With DFT (PBEsol), we obtain for ZnSe (R3m) an average volume per atom of 22.4 Å³ per atom. Experiment gives ZnSe (F-43m) a volume of 22.55 Å³/atom (diffraction).
Calculations on NbTaAsN (Pmm2) with PET-OMAD-S (machine-learned potential) yield a heat of formation of -0.69 eV/atom.
Calculations on Al₂BP₂As (P3m1) (under biaxial strain of +1% in the (0001) plane) with r2SCAN meta-GGA yield a calculated minimum direct band gap of 1.403 eV.
With SCAN, we obtain for BaMg2Cu (R3m) (on the lattice of BaMg2Au) a density of states within about 0.2 eV of the Fermi energy of 0.667 states/eV per atom and an average Fermi velocity of 4.989 10⁵ m/s.
Calculations on PtSn₂Se₃S₃ (P1) with rev-vdW-DF2 yield an average volume per atom of 23.9 Å³ per atom.
With AM05, we obtain for MgCs₂H₄ (I4/mmm) (+0.8% uniaxial deformation along [100]) a calculated Eg of 2.90 eV.
Calculations on WSnS₂Te₂ (P3m1) with r2SCAN meta-GGA (remark: doubtful) yield a density of states within about 0.2 eV of the Fermi energy of 0.409 states/eV per atom.
Calculations on CoRuLaAs₂ (I4̄m2) with MACE-MPA-0 (machine-learned potential) yield an average volume per atom of 18.6 Å³ per atom.
Calculations on Bi2Sb2SSeTe4 (Cm) with r2SCAN+D3(BJ) yield a minimum distance from S to its nearest neighbors of 2.583 Å and a longest S–X distance (X = first-shell neighbor) of 2.822 Å.
With HSE06 hybrid DFT, we obtain for Ru₃Ti₂Sb₂ (R3m) a calculated Eg of 1.09 eV.
Calculations on RuSr₄N₄ (C2/c) with r2SCAN meta-GGA yield a calculated Eg of 0.00 eV.
With MACE-MPA-0 (machine-learned potential), we obtain for CrAgSe4 (P2/m) a G_VRH of 18.65 GPa, a Young's modulus (Voigt–Reuss–Hill average) of 46.73 GPa, a highest zone-center phonon frequency of the computed cell of 213.7 cm⁻¹, a Poisson's ratio νH in the Hill approximation of 0.253, a polycrystalline longitudinal elastic wave velocity vl of 3.189 km/s and a S-wave velocity of the polycrystalline material of 1.833 km/s.
Calculations on In₄Cu₂Fe (I4/mmm) with r2SCAN+rVV10 (remark: not the ground state) yield a heat of formation of 0.09 eV/atom.
With vdW-DF3-opt2, we obtain for Ti3Zn2Sn (P4/mmm) an average volume per atom of 16.4 Å³ per atom.
With HSE06 hybrid DFT, we obtain for Ca2Zn2Sb2O (P63/mmc) a calculated Eg of 1.07 eV.
Calculations on cristobalite-type PNO (I2₁2₁2₁) (under biaxial strain of -2% in the (010) plane) with PET-MAD-S 1.6 (machine-learned potential) yield an average volume per atom of 12.0 Å³ per atom.
Calculations on CaKAs (P4/nmm) with r2SCAN meta-GGA yield a mean electronic dielectric constant ε∞ of 5.186 and a mean long-wavelength refractive index of 2.277.
Calculations on Be2Sn2P3As (C2) (+1.2% biaxial strain in the (001) plane) with r2SCAN meta-GGA yield a frequency of the lowest Γ-point optical mode (negative values denote imaginary frequencies) of 99.86 cm⁻¹.
Calculations on GeC (P42/mnm) with HSE06 hybrid DFT yield a calculated minimum direct band gap of 3.234 eV.
Calculations on Ti₂P₂TeSe (Imm2) with HSE06 hybrid DFT yield a calculated Eg of 0.00 eV.
With DFT (PBEsol), we obtain for SnPbZnMgSe₄ (P2/m) (in the unit cell of MgZnPbSnS₄) a calculated Eg of 0.00 eV.
Calculations on SnIr₂Ti (I4/mmm) with MS0 yield a density of states within about 0.4 eV of the Fermi energy of 0.271 states/eV per atom.
With DFT (PBEsol), we obtain for NaCl₂F (P4/mmm) a heat of formation of -1.32 eV/atom.
Calculations on Mg₃BaSe₄ (P6₃/mmc) with MACE-MPA-0 (machine-learned potential) yield a G_VRH of 29.84 GPa, a Young's modulus (Voigt–Reuss–Hill average) of 75.41 GPa, a C11 of 88.58 GPa, a C12 of 37.67 GPa, a C13 of 30.93 GPa and a C33 of 102.2 GPa.